Benchmark for Ba(ClO4)2 (Fddd)

Volume. Calculations give 13.94 Å³/atom with r²SCAN and 13.55 Å³/atom with r2SCAN+rVV10. Experiment gives 13.84 Å³/atom (298 K, diffraction).